formula & space group & case & functional & calculated band-gap energy [eV] & measured \\
\hline
TiRh & #166 & - & PBE & 0.00 & TiRh (phase not stated): band gap = 0 eV (a metal, no gap) \\
Cd$_{3}$S$_{2}$Se(0 1 0) slab & #44 & 12.6 Å thick layer & HSE06@PBE & 2.07 & - \\
NiSi & Pmmn & (010) surface, 9.8 Å film & PBEsol & 0.00 & bulk NiSi (Pnma): band gap = 0 eV (a metal, no gap) \\
LaYO3 & P3m1 & (11-20) surface, 3.8 Å film & PBE0@PBE & 5.03 & - \\